DFT results

We ran r2SCANh on SrMg2Al2N4 in Cm, #8 and found that its volume is 12.2 Å³ per atom.

When Rb2BaO2 in P2_1/c, #14 is calculated with r2SCAN+rVV10, the volume is 25.1 Å³ per atom.

We ran HSE on ordered MgTe0.75Se0.25 in P-4m2, #115 and found that its volume is 31.8 Å³ per atom.

When Mg3BiSb in P3m1, #156 is calculated with r²SCAN, the volume is 27.0 Å³ per atom.

We ran r2SCAN+D4 on Sc2GeI2 in R-3m and found that its volume is 28.6 Å³ per atom.

When Pb6S5 in C2/m, #12 is calculated with r2SCAN+rVV10, the volume is 27.2 Å³ per atom.

We ran r²SCAN on Zr2InC MAX phase in P6_3/mmc, #194 and found that its volume is 18.4 Å³ per atom.

We ran r²SCAN on InSbSe in C2/m and found that its volume is 31.5 Å³ per atom.

When YWB4 in Pbam is calculated with HSE, the volume is 10.5 Å³ per atom.

When Ag2CdSiS4 in I-42m, #121 is calculated with r2SCAN+rVV10, the volume is 21.9 Å³ per atom.

We ran r2SCAN+rVV10 on Cs2Re2S5 in R-3c, #167 and found that its volume is 28.7 Å³ per atom. Experiment gives Cs2Re2S5 (R-3c) a volume of 29.16 Å³/atom (diffraction).

When rubidium tetratitanate in C2/m, #12 is calculated with r2SCANh, the volume is 13.9 Å³ per atom.